## Ti3RePd2 (P4/mmm)
DFT-r2SCAN results
ρ: 9.706 g/cm^3
average distance from each atom to its closest neighbor: 2.701 angstrom
lattice parameter a: 3.097 angstrom
lattice parameter c: 9.681 angstrom
mean distance d_avg of the 14 nearest atoms from the Pd site: 2.927 angstrom

## hexagonal chromium diphosphide (P63/mmc)
DFT-PBEsol results
ΔEf: -0.43 eV atom⁻¹

## cubic carbon (Fd-3m), -2.4% uniaxial strain along [111]
LCBOP (force field) results
strain energy: 13.76 meV/atom
applied uniaxial stress (σ > 0 for tension): -34.34 GPa

## NaHS (P21/m)
DFT-HSE06 results
ρ: 1.793 g/cm^3
average distance from each atom to its closest neighbor: 1.774 angstrom
lattice parameter a: 3.930 angstrom
b: 4.486 angstrom
lattice parameter c: 5.978 angstrom
interaxial angle β in the conventional cell: 99.78 degrees
observed: a = 3.916, b = 4.454, c = 5.938 Å (4 K, neutron powder diffraction, on the paper's own axes); NaHS (rhombohedral, R-3m): density 1.79 g/cm³

## rhombohedral ordered NaSn0.5Ge0.5Cl3 (R3)
DFT-r2SCAN results
mean atomic volume: 30.2 Å³ per atom

## TlAl3P4 (P3m1)
B1WC results
mean atomic volume: 21.6 Å³ per atom

## tetragonal Fe6ZnGe (iron zinc germanide) (P4/mmm), +0.8% biaxial strain in the (001) plane
DFT-PBEsol results
remark: without LO-TO splitting
highest-frequency Γ mode without LO–TO splitting: 305 1/cm

## tetragonal intermetallic RuIr3 (I4/mmm)
RPA@r2SCAN results
ΔEf: -0.03 eV atom⁻¹